Computed values

Task: estimate the rev-vdW-DF2 result for K2 Nb1 O6 Ta1 (space group P4/mmm) (4 GPa).
Answer: average volume per atom 12.6 Å³/atom

Task: estimate the MACE-MPA-0 (machine-learned potential) result for ordered Sn0.5Si0.5S2 (space group Fmm2).
Answer: average volume per atom 29.8 Å³/atom

Task: estimate the PBEsol+D3(BJ) result for cubic Cs3Sb.
Answer: average volume per atom 42.4 Å³/atom

Task: estimate the DFT-PBE result for Cu2NiSn (space group F-43m) (at 10 GPa).
Answer: average volume per atom 13.1 Å³/atom
As measured, Cu2NiSn (Fm-3m) at ambient pressure has a volume of 13.26 Å³/atom (diffraction).

Task: estimate the DFT-PBEsol result for Al1 As4 Ga5 P2 (space group R3).
Answer: average volume per atom 21.8 Å³/atom

Task: estimate the PBE+D3(BJ) result for O3 Sn1 Sr1 (space group P6_3/mmc).
Answer: average volume per atom 15.5 Å³/atom
In the lab, O3 Sn1 Sr1 (Pnma) shows a volume of 13.07 Å³/atom (diffraction).

Q: What does PET-OMat-S (machine-learned potential) give for YBaCuFeO5 (space group P4mm)?
A: The average volume per atom is 13.5 Å³/atom.

Task: estimate the PET-MAD-S 1.6 (machine-learned potential) result for Cd2 Cs2 S5 Sb2 Se1 (space group Cm).
Answer: average volume per atom 31.5 Å³/atom

Q: What does MACE-MPA-0 (machine-learned potential) give for In3Al3N4As2 (space group P3m1) (+0.75% biaxial strain in the (0001) plane)?
A: The average volume per atom is 17.4 Å³/atom.

Q: What does PET-MAD-S 1.6 (machine-learned potential) give for Ge2 N4 Si1 (space group P2_1/m)?
A: The average volume per atom is 11.6 Å³/atom.

Q: What does r2SCAN+D3(BJ) give for Au1 F6 O2 (space group P-1) (under biaxial strain of +3% in the (001) plane)?
A: The average volume per atom is 12.9 Å³/atom.
In the lab, unstrained Au1 F6 O2 (P-1) shows a volume of 13.06 Å³/atom (diffraction).

Q: What does SevenNet-0 (machine-learned potential) give for ordered Ga0.5Al0.5N (space group P3m1) (33% unlike-species pairs, P3m1 ordering)?
A: The average volume per atom is 11.2 Å³/atom.

Task: estimate the DFT-r2SCAN result for Ba2InGaO4F2 (space group I4/mmm).
Answer: average volume per atom 14.1 Å³/atom

Task: estimate the DFT-PBEsol result for YInN2 (space group Pm).
Answer: average volume per atom 13.4 Å³/atom

Task: estimate the DFT-PBEsol result for InGaO3 (space group R3c).
Answer: average volume per atom 11.1 Å³/atom
When InGaO3 (P63/mmc) is measured, the volume is 11.42 Å³/atom (diffraction).

Q: What does SevenNet-l3i5 (machine-learned potential) give for Al2 La1 Ni1 (space group Cmmm) (under biaxial strain of +0.75% in the (001) plane)?
A: The average volume per atom is 20.5 Å³/atom.

Q: What does GFN1-xTB (tight binding) give for W3MoSe8 (space group Pmm2) (+3% biaxial strain in the (010) plane)?
A: The average volume per atom is 20.0 Å³/atom.

Q: What does DFT-PBEsol give for ordered Ge0.375Si0.625 (space group P3m1)?
A: The average volume per atom is 20.9 Å³/atom.

Q: What does DFT-PBE give for ordered Ta0.5Nb0.5C (space group R-3m)?
A: The average volume per atom is 11.2 Å³/atom.

Task: estimate the MACE-MPA-0+D3(BJ) (machine-learned potential) result for Ag1 Cu1 In2 Se4 (space group I-4).
Answer: average volume per atom 26.0 Å³/atom

Task: estimate the SevenNet-l3i5 (machine-learned potential) result for RbCuScN2 (space group P-4m2) (+2% uniaxial strain along [100]).
Answer: average volume per atom 19.3 Å³/atom

Q: What does vdW-DF-cx give for wurtzite Si0.5Ge0.5 (under biaxial strain of +2.4% in the (0001) plane)?
A: The average volume per atom is 22.6 Å³/atom.

Task: estimate the PET-OMat-S (machine-learned potential) result for CaCu5 (space group P6/mmm) (-0.5% biaxial strain in the (11-20) plane).
Answer: average volume per atom 15.1 Å³/atom

Q: What does DFT-PBEsol give for B3 Cr2 W1 (space group Cmcm)?
A: The average volume per atom is 8.9 Å³/atom.

Q: What does PET-OMat-S (machine-learned potential) give for Ga3 In2 Zr3 (space group P-6m2)?
A: The average volume per atom is 21.4 Å³/atom.

Task: estimate the DFT-r2SCAN result for La1 O8 Ta2 Y1 (space group C2) (under biaxial strain of +0.75% in the (001) plane).
Answer: average volume per atom 13.1 Å³/atom

Q: What does PET-OMat-S (machine-learned potential) give for C1 Pb1 Sn1 Ti1 (space group P3m1)?
A: The average volume per atom is 21.5 Å³/atom.

Task: estimate the PBE+D3(BJ) result for GaAlP2 (space group P3m1).
Answer: average volume per atom 20.2 Å³/atom

Task: estimate the DFT-PBE result for rhombohedral BiFeO3 (space group R3c) (+1% biaxial strain in the (0001) plane).
Answer: average volume per atom 12.9 Å³/atom
When unstrained BiFeO3 (R3c) is measured, the volume is 12.40 Å³/atom (10 K, diffraction).

Q: What does MACE-MPA-0 (machine-learned potential) give for ordered In0.75Ga0.25Sb (space group Cm) (under biaxial strain of -0.5% in the (001) plane)?
A: The average volume per atom is 34.3 Å³/atom.

Task: estimate the SevenNet-l3i5 (machine-learned potential) result for O6 Pb2 Ti1 Zr1 (space group Pmm2) (Pm before optimization).
Answer: average volume per atom 14.5 Å³/atom

Task: estimate the DFT-r2SCAN result for ordered In0.2Sc0.8N (space group I4/m).
Answer: average volume per atom 11.6 Å³/atom